First-principles data

ordered Hg$_{0.25}$Zn$_{0.75}$Se$_{0.5}$Te$_{0.5}$ (R3m, rhombohedral), +1% [1$\bar{1}$00] uniaxial strain
functional: r2SCAN meta-GGA
atomic volume: 27 Å^3/atom

InPt$_{3}$ (R$\bar{3}$m, rhombohedral)
functional: DFT (PBEsol)
atomic volume: 16 Å^3/atom
experiment: InPt3 (Pm-3m): volume = 15.86 Å³/atom (diffraction)